Simulation summary

cubic PdAgZnIn [F4̄3m] by PET-OMat-S (machine-learned potential) => V/N 17 A^3/atom
trigonal WHf₂S₄Se₂ [P3m1] by r2SCAN+D3(BJ) => formation energy per atom -1.3 eV atom⁻¹
monoclinic Cu₁₃Co₂ [C2/m] by HSE => computed energy band gap 0.0 eV
Si6C5Sn [P3m1], at 1.5 GPa by r2SCAN+rVV10 => DOS near E_F (about ±0.4 eV) 0.224 states/eV per atom
monoclinic Co₃Au₃Ag₂ [Pm] by MACE-MPA-0 (machine-learned potential) => V/N 16 A^3/atom
rhombohedral Al₇P₂AsSb₄ [R3m] by PET-OMAD-S (machine-learned potential) => formation energy per atom -0.2 eV atom⁻¹
tetragonal SrMgPd₂Hg [I4̄m2] by HSE => DOS near E_F (about ±0.2 eV) 0.303 states/eV per atom
cubic RbKZnTe [F4̄3m] by HSE => CBM effective mass 0.38 m₀
tetragonal UGeO₄ [I4₁/amd] by HSE => V/N 14 A^3/atom; vs observed: UGeO4 (I41/a): volume = 12.09 Å³/atom (diffraction)
monoclinic NaAuSe₂ [C2/m] by GGA-PBEsol => DOS near E_F (about ±0.2 eV) 0.133 states/eV per atom, mean magnitude of the group velocity on the Fermi surface 6.923 10⁵ m/s
monoclinic C₁₆H₂₈CuN₂O₂ [C2/c] by r2SCAN+D3(BJ) (remark: doubtful: the cell isn't fully relaxed) => hole effective mass (harmonic mean over directions) 5.742 m₀, max. atomic spin moment m_s 0.614 μ_B
tetragonal CaTiO₃ [I4/mcm], -1.5% strain applied along the [110] axis by HSE => computed energy band gap 3.9 eV; vs observed: unstrained CaTiO3 (orthorhombic perovskite, Pnma): band gap = 3.5 eV
trigonal HfTi₂C₂ [P3m1] by HSE => DOS near E_F (about ±0.2 eV) 0.224 states/eV per atom
tetragonal Ti₂RuNi₂Si₅ [P4mm] by HSE (remark: doubtful: it includes the strain energy of another functional's geometry) => energy relative to the ordered P4/mmm structure -6.571 meV per atom
orthorhombic Nb₂MoO₈ [Cmm2], -3.6% strain applied along the [010] axis by GGA-PBEsol => V/N 14 A^3/atom
rhombohedral Y₂ScTiO₆ [R3̄] by B1WC => max. atomic spin moment m_s 0.776 μ_B, median optical transition energy 9.301 eV